Simulation summary

With PET-MAD-S 1.6 (machine-learned potential), we obtain for HfSrS<sub>3</sub> (P3m1, trigonal) a lowest optical-branch frequency at the BZ center (negative for an imaginary mode) of 79.92 1/cm.
With PET-OMat-S (machine-learned potential), we obtain for ordered MgS<sub>0.25</sub>Te<sub>0.75</sub> (P-4m2, tetragonal) (-0.75% (001) biaxial strain) a lowest optical-branch frequency at the BZ center (negative for an imaginary mode) of 44.32 1/cm.
Calculations on AlCu (P-6m2) (+2.4% biaxial strain in the (0001) plane) with SevenNet-l3i5 (machine-learned potential) yield a lowest optical-branch frequency at the BZ center (negative for an imaginary mode) of 174.8 1/cm.
Calculations on In2GaN3 (P-3m1) (+0.75% biaxial strain in the (10-10) plane) with PET-OMAD-S (machine-learned potential) yield a lowest optical-branch frequency at the BZ center (negative for an imaginary mode) of 84.05 1/cm.
With rVV10, we obtain for SnGe7SSe7 (Pm) a lowest optical-branch frequency at the BZ center (negative for an imaginary mode) of 17.55 1/cm.
With r2SCAN meta-GGA, we obtain for a sheet of HfSiTe a lowest optical-branch frequency at the BZ center (negative for an imaginary mode) of 59.53 1/cm.
With PET-OMAD-S (machine-learned potential), we obtain for ferroelectric NbLiO<sub>3</sub> (R3c, rhombohedral) (-1.5% [11-20] uniaxial strain, lateral dimensions fixed) a lowest optical-branch frequency at the BZ center (negative for an imaginary mode) of 152.9 1/cm.
Calculations on delafossite InCuO<sub>2</sub> (R-3m, rhombohedral) (+1.5% (11-20) biaxial strain) with DFT (PBE) yield a lowest optical-branch frequency at the BZ center (negative for an imaginary mode) of 116.3 1/cm.
Calculations on PbFCl-type PbFBr (with the lattice vectors of PbFCl) with DFT (PBE) yield a lowest optical-branch frequency at the BZ center (negative for an imaginary mode) of 48.71 1/cm, an ε<sub>∞</sub> (isotropic average) of 5.486 and a long-wavelength index of refraction (isotropic average) of 2.342.
In experiments on unstrained AlAs (F-43m), the electronic permittivity is 8.16 and the refractive index is 2.98 (at 870 nm). Calculations on zinc-blende AlAs (F-43m) (-1.2% uniaxial strain along [001]) with DFT (PBE) yield a lowest optical-branch frequency at the BZ center (negative for an imaginary mode) of 346.6 1/cm, an ε<sub>∞</sub> (isotropic average) of 9.516 and a long-wavelength index of refraction (isotropic average) of 3.085.
Calculations on ScSi2TaO8 (I-4) with MACE-MPA-0 (machine-learned potential) yield a lowest optical-branch frequency at the BZ center (negative for an imaginary mode) of 175.5 1/cm.
As measured, unstrained AlN (P63mc) has an electronic permittivity of 4.6. With DFT (PBEsol), we obtain for wurtzite AlN (P6<sub>3</sub>mc, hexagonal) (-0.5% (0001) biaxial strain) a lowest optical-branch frequency at the BZ center (negative for an imaginary mode) of 233.4 1/cm and an ε<sub>∞</sub> (isotropic average) of 4.552.
With MACE-MPA-0 (machine-learned potential), we obtain for SnVTl<sub>4</sub>F<sub>12</sub> (P-3m1, trigonal) a lowest optical-branch frequency at the BZ center (negative for an imaginary mode) of 26.10 1/cm.
Calculations on ZnLiN (F-43m, cubic) (+1.6% (110) biaxial strain) with PW91 yield a lowest optical-branch frequency at the BZ center (negative for an imaginary mode) of 283.3 1/cm.
With PET-MAD-S 1.6+D3(BJ) (machine-learned potential), we obtain for LiGaAsCl (I212121) (+2% biaxial strain in the (010) plane, other dimensions held) a lowest optical-branch frequency at the BZ center (negative for an imaginary mode) of 64.67 1/cm.
Calculations on ordered Hg<sub>0.625</sub>Zn<sub>0.375</sub>S<sub>0.5</sub>Se<sub>0.5</sub> (Cm, monoclinic) with PET-MAD-S 1.6 (machine-learned potential) yield a lowest optical-branch frequency at the BZ center (negative for an imaginary mode) of 11.54 1/cm.
Calculations on Sc3GaN4 (P4/mmm) (on the lattice of Sc3InN4) with PET-OMat-S (machine-learned potential) yield a lowest optical-branch frequency at the BZ center (negative for an imaginary mode) of -120.7 1/cm.
Calculations on a sheet of MoWTaS<sub>6</sub> with DFT (PBEsol) yield a lowest optical-branch frequency at the BZ center (negative for an imaginary mode) of 92.07 1/cm.
When unstrained Si3N4 (P63/m) is measured, the electronic permittivity is 4. When unstrained Si3N4 (β, P63/m) is measured, the refractive index is 2.05 (at 589 nm, in the basal plane). With DFT (PBE), we obtain for beta-Si<sub>3</sub>N<sub>4</sub> (-0.5% strain applied along the [0001] axis) a lowest optical-branch frequency at the BZ center (negative for an imaginary mode) of 177.9 1/cm, an ε<sub>∞</sub> (isotropic average) of 4.262, a long-wavelength index of refraction (isotropic average) of 2.064 and a birefringence Δn (n<sub>e</sub> − n<sub>o</sub>) of 0.016.
With PET-OMat-S (machine-learned potential), we obtain for Cu2CoMnO4 (I-4m2, no. 119) (remark: doubtful: it relaxed to a cell whose proportions differ from the given one's by over 8%) a lowest optical-branch frequency at the BZ center (negative for an imaginary mode) of 72.66 1/cm.
With DFT-LDA, we obtain for 1T-TaSe<sub>2</sub> (-0.75% (0001) biaxial strain) a lowest optical-branch frequency at the BZ center (negative for an imaginary mode) of 159.5 1/cm.
Calculations on Pb4S2TeSe (Pm) with DFT-LDA yield a lowest optical-branch frequency at the BZ center (negative for an imaginary mode) of 21.41 1/cm.
With PET-MAD-S 1.6 (machine-learned potential), we obtain for OsGe (P213) (on the lattice of OsSi) a lowest optical-branch frequency at the BZ center (negative for an imaginary mode) of 91.78 1/cm.
Calculations on HfSSe (P3m1, trigonal) with optB88-vdW yield a lowest optical-branch frequency at the BZ center (negative for an imaginary mode) of 105.9 1/cm.